Computed values

crystal & symmetry & case & experimental value & method & remark & result \\
\hline
rhombohedral HfYN2 & R-3m & - & - & r2SCAN+rVV10 & - & volume 12.8 Å³ per atom \\
(102) tetragonal Pd4DyP3 surface & P4/mmm & - & - & r2SCAN & on (102), nearest to Dy and P & energy of CH4's fragments side by side in r2SCAN 1.21 eV \\
(11-1) triclinic Ga5Ba3CsSe10Cl2 surface & P1 & - & - & r2SCAN+rVV10 & - & surface energy 0.50 J/m² \\
AuIn5Te8 & P-42m & (001) surface & - & r2SCAN+rVV10 & - & surface energy 0.19 J/m² \\
(100) monoclinic Mo5Bi14O36 surface & C2 & - & - & r2SCAN & - & surface energy 0.43 J/m² \\
TiSiO4 & I41/amd & no spin & - & r2SCAN & - & formation energy -3.05 eV per atom \\
(310) cubic SnNiTh surface & F-43m & spin-unpolarized & - & r2SCAN+rVV10 & - & surface energy 1.69 J/m² \\
perovskite MnGdO3 & - & - & bulk modulus = 170 GPa (orthorhombic perovskite, powder, synchrotron XRD equation of state) & r2SCAN & - & bulk modulus 164 GPa \\
(112) tetragonal CdPt5P surface & P4/mmm & - & - & r2SCAN & - & work function 5.17 eV \\
Nb4Re & R-3m & (10-14) surface & - & r2SCAN & - & work function 3.90 eV \\
(010) orthorhombic AgHf2N surface & Cmcm & - & - & the study of adsorption in HSE06 (starting from r2SCAN's structures) & - & adsorption energy of O by HSE06 -2.07 eV; adsorption energy of S by HSE06 -2.90 eV; adsorption energy of O less that of S by HSE06 0.83 eV \\
tetragonal InCu2BSe4 & I-4 & - & - & HSE06 & - & calculated least direct gap 1.71 eV; calculated band gap with spin-orbit coupling 1.62 eV \\
orthorhombic VO & Pmmn & - & - & r2SCAN+U+rVV10 & - & largest atomic moment 2.15 μB; magnetisation 0.00 T; lead of parallel spins over the best other order -347 meV per magnetic atom \\
orthorhombic CrNa2O4 & Cmcm & - & - & r2SCAN & - & bulk modulus 45 GPa \\
cubic SnBi12O20 & I23 & start: r²SCAN & band gap = 2.86 eV (powder, 295 K, diffuse reflectance) & GW (G₀W₀@r2SCAN) & - & calculated band gap 3.74 eV \\
hexagonal Rh17V36SiC18 & P-6m2 & - & - & r2SCAN & - & bulk modulus 256 GPa \\
(201) orthorhombic Co3Fe2Th surface & Cmmm & - & - & r2SCAN & - & work function 3.75 eV \\
monoclinic Mo2MgO7 & P21/c & F interstitial (F_i) & - & the study of a defect (r2SCAN, against HSE06's band edges) & - & defect's formation energy in mid-gap, under the growth that favours it 1.73 eV; interstitial's formation energy in mid-gap, from its element -1.23 eV \\
wolframite-type ScTaO4 & P2/c & (010) surface & - & band alignment in G0W0 (on r2SCAN's bands) & - & ionisation energy by G0W0 8.48 eV; electron affinity by G0W0 at the most stable face 2.13 eV \\
tetragonal CdHgMg2Se4 & I-42m & - & - & r2SCAN & - & bulk modulus 50 GPa \\
cubic BaZrO3 & Pm-3m & - & - & HSE06 (on a learned potential's structures, which DFT didn't relax again where its forces were small, with any size correction from that potential's own relaxations, and in HSE06's lattice) & - & migration barrier for interstitial Cu along the easiest path, by HSE06 1.329 eV \\
(111) orthorhombic InLaSrO4 surface & Pmc21 & - & - & r2SCAN & - & surface energy 0.89 J/m² \\
orthorhombic GaFe14Mn & Cmmm & - & - & r2SCAN & - & shear modulus 53 GPa; Young's modulus 143 GPa \\
trigonal SnMg3Cs2P4 & P-3m1 & - & - & HSE06 & - & calculated band gap with spin-orbit coupling 1.29 eV; energy above competing phases -10 meV/atom \\
trigonal SnCs2F6 & P-3m1 & - & - & r2SCAN & - & volume 19.3 Å³ per atom \\
Sr3AsN & Pm-3m & (110) surface & - & r2SCAN & - & surface energy 0.62 J/m² \\
(10-11) hexagonal Sn2NiZr6 surface & P-62m & spin-unpolarized & - & r2SCAN & - & surface energy 1.76 J/m² \\
(100) alpha-SnSe surface & Pnma & - & ionisation energy = 4.92 eV (orthorhombic (GeS-type, Pnma), (100) face, XPS secondary cut-off) & r2SCAN+rVV10 & - & ionization potential 4.70 eV \\
MgBeSi2P4 & I-4 & - & - & HSE06 & - & calculated least direct gap 1.96 eV; density 2.37 g/cm³; energy above competing phases 55 meV/atom \\
tetragonal InBa3Se4Cl & I4/mcm & - & - & r2SCAN+rVV10 & - & density 5.30 g/cm³; energy above competing phases -1 meV/atom; cohesive energy 4.45 eV/atom \\
(131) monoclinic Ti6C5 surface & C2/m & - & - & the study of adsorption in HSE06 (starting from r2SCAN's structures) & - & adsorption energy of O by HSE06 -2.925 eV \\
tetragonal Ir5Fe11 & P4/mmm & - & - & r2SCAN & - & energy of the cheapest swap of two unlike atoms 0.05 eV \\